crystal, symmetry, case, measured, functional, remark, result
Cu2TeI3Br3, P1, -, -, r2SCAN+D3(BJ), doubtful, m_h* (harmonic average over directions) 0.854 m_0
Nb₂VMo, Fm3̄m, -, -, r²SCAN, -, resistivity ρ at 300 K 13.4 uOhm cm
Ba₂Se₂S, P1̄, -, -, PET-OMat-S (machine-learned potential), -, incompressibility 35 GPa
Tl2ZrF6, P-3m1, -, -, PET-MAD-S 1.6 (machine-learned potential), -, V/N 17.4 Å³ per atom
CsSrBiBr₆, P312, +0.8% (112̄0) biaxial strain, -, HSE06, -, calculated bandgap energy 4.50 eV
Ca₂In₄SO₇, R3m, -, -, HSE06, doubtful: it includes the strain energy of another functional's geometry, ΔH_mix relative to CaIn₂O₄ (Fd3̄m) and CaIn₂S₄ (Fd3̄m) 54.03 meV atom⁻¹
Y2AlInBr8, P-1, on the lattice of Y2AlInI8, -, r2SCAN+rVV10, -, lowest zone-centre optic mode frequency (negative when imaginary) -77.92 cm^-1
Ti₄Co₃Cu, Pmmm, "+3% shear, axes [100] and [010]", -, r²SCAN, doubtful, lowest zone-centre optic mode frequency (negative when imaginary) 60.18 cm^-1
Sr2CrNbO6, C2/m, at 2 GPa, Sr2CrNbO6 (Fm-3m) at ambient pressure: band gap 2.36 eV (diffuse reflectance), HSE06, not the ground state, calculated bandgap energy 3.25 eV
Sc3Ru2Al, P4/mmm, -, -, PBEsol, -, ΔH_f -0.56 eV per atom
Hf₂VS₃Te₃, P3m1, -, -, rVV10, -, DOS within ~0.2 eV of E_F 0.469 states/eV per atom; spin polarization around the Fermi energy 51.66 %; G_H 17.65 GPa; Young's modulus (Voigt–Reuss–Hill average) 44.65 GPa; c11 79.99 GPa; c12 23.63 GPa
Zn₂Hg₂SSeTe₂, Fmm2, -, -, PBEsol, -, ΔH_f -0.33 eV per atom